Calculated properties

Calculations on Al4Ga3P5As2 (R3m) with PBEsol yield a volume of 21.0 Å³/atom.
Calculations on antimony (Fm-3m) with PBEsol+D3 yield a volume of 25.4 Å³/atom. In experiments on it, the volume is 24.49 Å³/atom (diffraction).
Calculations on Ag2AuIn (Fm-3m) with PBE yield a volume of 19.1 Å³/atom.
Calculations on Rb2PbCl6 (Fm-3m) with r2SCAN yield a volume of 30.1 Å³/atom. Measurements on it find a volume of 29.43 Å³/atom (diffraction).
With PBEsol, we obtain for L12 Pt3Zn a volume of 14.6 Å³/atom. Experimentally, Pt3Zn (Pm-3m) has a volume of 14.75 Å³/atom (diffraction).
With LDA, we obtain for L10-ordered MnGa a volume of 12.2 Å³/atom.
With PBE, we obtain for LuCoGa5 (P4/mmm) a volume of 17.0 Å³/atom.
With r2SCAN, we obtain for GaAl5Sb6 (Pmm2) a volume of 29.4 Å³/atom.
Calculations on MgGeN2 (R-3m) (+0.8% uniaxial strain along [0001]) with PBE yield a volume of 9.8 Å³/atom.
Calculations on TaNbO5 (Pm) (under 4.5 GPa pressure) with PBE yield a volume of 13.8 Å³/atom.
Calculations on MnCoFe4O8 (F-43m) with PBE+U yield a volume of 11.2 Å³/atom.
Calculations on disodium oxide (Pnma) with r2SCAN yield a volume of 12.9 Å³/atom. When Na2O (Fm-3m) is measured, the volume is 14.25 Å³/atom (diffraction).